C38-type MnAlGe: calculated and measured properties

Resistivity at 300 K
- calculated, GGA-PBEsol: 43 μΩ cm
- calculated, phonons alone in PBEsol, with the spins held in order, at 300 K: 42.97 μΩ cm
- experiment: 148 μΩ cm (in the basal plane, 300 K, four-probe)

Band gap
- calculated, optPBE-vdW: 0.00 eV
- calculated, HSE06 hybrid DFT: 0.00 eV
- calculated, AM05: 0.00 eV
- calculated, GGA-PBE: 0.00 eV
- calculated, vdW-DF2: 0.00 eV
- calculated, rev-vdW-DF2: 0.00 eV
- calculated, rev-vdW-DF2+SOC: 0.00 eV
- calculated, vdW-DF-cx: 0.00 eV
- calculated, GGA-PBEsol: 0.00 eV
- calculated, HSEsol: 0.00 eV
- calculated, PW91: 0.00 eV
- calculated, DFT-LDA: 0.00 eV
- calculated, r2SCAN meta-GGA: 0.00 eV
- calculated, TASK: 0.00 eV
- experiment: 0 eV (metallic, no gap)

Density
- calculated, revTPSS: 5.93 g/cm³
- calculated, GGA-PBEsol: 5.948 g/cm³
- calculated, DFT-LDA: 6.12 g/cm³
- calculated, r²SCAN+rVV10: 5.81 g/cm³
- calculated, r2SCAN meta-GGA: 5.76 g/cm³
- calculated, GGA-PBE: 5.724 g/cm³
- experiment: 5.65 g/cm³ (tetragonal)

Net moment
- calculated, r2SCAN meta-GGA: 0.793 μB/atom
- calculated, rev-vdW-DF2: 0.591 μB/atom
- calculated, TASK: 0.989 μB/atom
- calculated, HSEsol: 1.148 μB/atom
- calculated, BLYP: 0.59 μB/atom
- calculated, OFR2: 0.711 μB/atom
- calculated, GGA-PBEsol: 0.587 μB/atom
- calculated, HSE06 hybrid DFT: 1.19 μB/atom
- calculated, optB88-vdW: 0.576 μB/atom
- calculated, r²SCAN-L: 0.616 μB/atom
- calculated, GGA-PBE: 0.611 μB/atom
- calculated, DFT-LDA: 0.636 μB/atom
- calculated, r²SCAN+rVV10: 0.787 μB/atom
- calculated, vdW-DF-cx: 0.688 μB/atom
- experiment: 0.567 μB (saturation moment per atom, Cu2Sb type)